Computed values

With DFT (PBEsol), we obtain for the (001) facet of Ag₂Mg (Cmcm) (11.9 Å thick layer) a calculated band-gap energy of 0.00 eV.

Calculations on the (0001) facet of beta-Sn₃N₄ (5.2 Å thick layer) with DFT (PBEsol) (remark: doubtful: the gap is so narrow that the bands may be crossed or inverted) yield a calculated band-gap energy of 0.06 eV. As measured, bulk Sn3N4 (γ, spinel, Fd-3m) has a band gap of 1.55 eV.

With DFT (PBEsol), we obtain for NiRuSi₂ (Pmn2₁) a bulk elastic modulus of 213 GPa.

Calculations on the (11-20) facet of FeNi (P-6m2) (4.9 Å thick layer) with DFT (PBE) (remark: doubtful: it includes the strain energy of another functional's geometry) yield a surface formation energy of 2.48 J m-2.

With HSE06 hybrid DFT, we obtain for an isolated sheet of α-GeS (2-layer stack) an electron affinity χ of 3.19 eV. In experiments on GeS (Pnma), the electron affinity is 4.11 eV (photoemission ionisation energy minus band gap).

With optB88-vdW, we obtain for the (001) facet of AlMnCrSb (P2₁) (9.9 Å thick layer) an electronic density of states near the Fermi level (within about 0.2 eV) of 0.811 states/eV per atom, a spin polarisation near the Fermi level of -11.86 % and a maximum local spin moment of 3.712 μB.

With DFT (PBE), we obtain for the neutral silicon self-interstitial in Pt₃CoSi₄ (Pm) (32-atom supercell) an electronic density of states near the Fermi level (within about 0.4 eV) of 0.286 states/eV per atom.

With r2SCAN meta-GGA, we obtain for a neutral germanium monovacancy (8-fold site) in NiPtGeSi (Pm) (32-site supercell, all Δμ = 0 relative to the elemental phases) (remark: doubtful: it includes the strain energy of another functional's geometry) an E_form of 1.32 eV.